First-principles data

HSE06@PBE run on BN (Fmm2) finished: computed direct band gap = 5.918 eV [measured: BN (hexagonal layered, P63/mmc): smallest direct gap = 6.36 eV (film, 300 K, photocurrent excitation spectroscopy)]
optB88-vdW run on monoclinic SnHf₂S₆ (No. 12), free-standing 2D crystal, 1-layer finished: computed direct band gap = 1.575 eV
HSE06@PBE run on monoclinic Sn₂HfS₅Se (No. 8), free-standing 2D crystal, thickness of 2 layers finished: computed direct band gap = 1.783 eV
DFT (r2SCAN) run on half-Heusler MgLiAs finished: computed direct band gap = 2.406 eV
HSE06@PBE run on hexagonal SrFCl (No. 194) finished: computed direct band gap = 7.114 eV
HSE03 run on rhombohedral CdBe₃S₃Se (112̄0) surface (No. 160), slab thickness = 3.6 Å finished: computed direct band gap = 4.077 eV
HSE06@PBE run on monoclinic AlGaN₂ (0 1 0) surface (No. 8), slab thickness = 6.3 Å finished: computed direct band gap = 3.449 eV
r2SCAN+rVV10 run on rhombohedral bismuth iodide, free-standing 2D crystal, thickness of 3 layers finished: computed direct band gap = 2.731 eV [measured: bulk BiI3 (R-3): smallest direct gap = 1.96 eV (single crystal, spectroscopic ellipsometry)]
DFT (LDA) run on monoclinic ZrHf₃Se₈ (No. 12) finished: computed direct band gap = 0.415 eV
PBE0@PBE run on β-germanium(IV) nitride (0001) surface (No. 176), slab thickness = 7.7 Å finished: computed direct band gap = 2.696 eV
rVV10 run on rhombohedral GeTiO₃ (No. 148) finished: computed direct band gap = 1.744 eV
HSEsol run on monoclinic Bi₃SbSe₂Te₄ (No. 8), free-standing 2D crystal, 1-layer finished: computed direct band gap = 1.565 eV
PBE+D3(BJ) run on rhombohedral ScSbSeTe₂ (No. 160), free-standing 2D crystal, 1-layer finished: computed direct band gap = 0.918 eV
HSEsol run on rutile titania (1 0 0) surface (No. 136), slab thickness = 4.6 Å finished: computed direct band gap = 4.894 eV [measured: bulk TiO2 (rutile, P42/mnm): smallest direct gap = 3.2 eV]
rSCAN run on RbC2N3 (Pbcm), (100) surface, 8.6 Å film finished: computed direct band gap = 4.979 eV
DFT-PBEsol run on trigonal SnSi₃ (112̄0) surface (No. 156), 6.0 Å slab, dangling bonds saturated with H finished: computed direct band gap = 2.312 eV